MnPtPdNi [Pmmm] was studied in PET-OMat-S (machine-learned potential), where its bulk modulus equals 155 GPa.
Within PBE, ZnCdSn4O6 [Cm] (+1.5% equibiaxial strain in (010)) (remark: doubtful) is found to have a hole mass (harmonic mean over directions) of 1.755 m_e.
ZrWSi [P3m1] was studied in PBE, where its elastic constant C13 equals 132.1 GPa, its elastic constant C33 equals 235.3 GPa, its elastic constant C44 equals 75.78 GPa, its Drude plasma energy (mean over directions) equals 3.866 eV, its Drude plasma energy (in the basal plane) equals 4.211 eV and its Drude plasma energy (along c) equals 3.062 eV.
Within PET-OMat-S (machine-learned potential), CZTS (Cu2ZnSnS4) [I-42m] (+1.5% equibiaxial strain in (110)) is found to have a volume of 20.7 Å³ per atom. Experiment gives unstrained Cu2ZnSnS4 (I-4) a volume of 20.02 Å³/atom (293 K, diffraction).
Th2S3-type Ti2O3 [Pnma] (+3% biaxial strain in the (001) plane, other dimensions held) was studied in GFN1-xTB (tight binding), where its energy relative to the unstrained cell equals 19.82 meV/atom and its mean in-plane stress, positive in tension equals 11.04 GPa.
Within MACE-MPA-0 (machine-learned potential), HfZr3O8 [R-3m] is found to have an elastic constant C44 of 158.9 GPa, a Poisson's ratio (Hill average) of 0.335, a longitudinal speed of sound in a polycrystal of 7.023 km/s, a transverse speed of sound in a polycrystal of 3.497 km/s and an elastic Debye temperature of 520.6 K.
Sc2YAlN4 [Cm] was studied in PET-OMat-S (machine-learned potential), where its shear modulus (Hill average) equals 113.2 GPa and its Young's modulus (Hill average) equals 277.1 GPa.
Within r2SCAN, Nb2Si3C3Sn2 [P3m1] is found to have a density of states within about 0.2 eV of the Fermi level of 0.606 states/eV per atom.